Bi2Sb4SeTe8 (Cm) by SevenNet-l3i5+D3(BJ) (machine-learned potential) -> formation energy -0.2 eV per atom
Ge6 Pb1 Si4 Sn1 (No. 6) by optB88-vdW -> volume 25 Å³ per atom
In4 S1 Se3 (No. 156), +2.4% (0001) biaxial strain by r2SCAN+rVV10 -> calculated smallest direct gap 0.300 eV
HfCl4 (hafnium tetrachloride) (No. 13), +0.75% (001) biaxial strain by PBE+D3(BJ) -> energy relative to the unstrained cell -0.017 meV/atom, mean in-plane stress, positive in tension 0.140 GPa
wurtzite magnesium telluride by DFT-PBEsol -> elastic constant C33 56.20 GPa, elastic constant C44 9.81 GPa
Sc2In2GaN5 (R3m), -0.75% biaxial strain in the (0001) plane by TPSS -> calculated smallest direct gap 2.037 eV
ScTaO4 (Cmc21) by MACE-MPA-0 (machine-learned potential) -> volume 13 Å³ per atom
Dy2Co2Pt6As (Amm2) by DFT-PBE -> volume 18 Å³ per atom
WPI, sheet, on the lattice of WPBr by DFT-r2SCAN (remark: doubtful) -> ionization potential 6.0 eV
ScCoH2 (Pmmm) by DFT-PBE -> net magnetic moment 0.1 μB per atom
WO3 (tungsten trioxide) (No. 1), -1.5% (001) biaxial strain by MACE-MPA-0 (machine-learned potential) (remark: doubtful) -> volume 16 Å³ per atom [experimental value: unstrained WO3 (P21/c): volume = 13.22 Å³/atom (diffraction)]
B4 P1 Sb3 (No. 215) by DFT (LDA) (remark: doubtful: it includes the strain energy of another functional's geometry) -> formation energy 0.2 eV per atom